DFT results

Formula & Space group & Case & measured & Theory & Remark & Result \\
\hline
tungsten diphosphide & No. 36 & (100)-oriented surface, 4.7 Å slab & - & rev-vdW-DF2 & - & work function 4.79 eV \\
In7GaSe5S3 & Pm & sheet, 2 layers & - & SevenNet-0+D3(BJ) (machine-learned potential) & - & cleavage energy 0.28 J/m2 \\
La₂Ni₃Pd₂Au₂ & No. 42 & - & - & HSE06 & doubtful: the cell and its end members may not have kept one structure & energy of mixing from La2Ni3Pd4 and La2Ni3Au4 in the Fmmm structure -23.51 meV/atom \\
Ba2Nb2O7 & C2/m & (110) surface, 18.6 Å film & - & HSE06 & - & mean distance to the nearest neighbour 1.973 Å; distance between the film's outermost nuclei 17.36 Å; shortest distance between two atoms 1.800 Å \\
Pd₄Au & No. 71 & (001)-oriented surface, 13.9 Å slab & - & optPBE-vdW & doubtful: it includes the strain energy of another functional's geometry & surface energy 1.78 J/m2 \\
2H-CdI2 & P-3m1 & sheet, 2 layers & CdI2 (P-3m1): band gap = 3.48 eV (an indirect gap, at 77 K, by optical absorption, on a single crystal) & LDA & - & computed band gap 2.20 eV \\
Sr6Te2SeI6 & C2/m & - & - & rev-vdW-DF2 & - & energy of mixing from Sr2TeI2 and Sr2SeI2 in the R-3m structure 4.539 meV/atom \\
Ca₂IrRh₃ & No. 166 & neutral antisite Rh on the Ir sublattice, supercell size: 24 atoms, reference: pure elements & - & LDA & doubtful: it includes the strain energy of another functional's geometry & formation energy 0.05 eV \\
RaPtBr₆ & No. 166 & - & - & PBEsol & - & formation energy -1.14 eV/atom \\
CaScSn₆ & No. 123 & Hf replacing Ca, 1 of 4 replaced & - & r2SCAN & doubtful & density of states within about 0.4 eV of the Fermi level 0.450 states/eV per atom \\
BaPdAlSi₂ & No. 119 & La replacing Ba, 1 of 5 replaced & - & LAK & - & density of states within about 0.4 eV of the Fermi level 0.237 states/eV per atom \\
BaCaCuBiO₅ & No. 99 & - & - & r2SCAN & - & density of states within about 0.4 eV of the Fermi level 0.197 states/eV per atom; largest spin moment on one atom 0.000 μB \\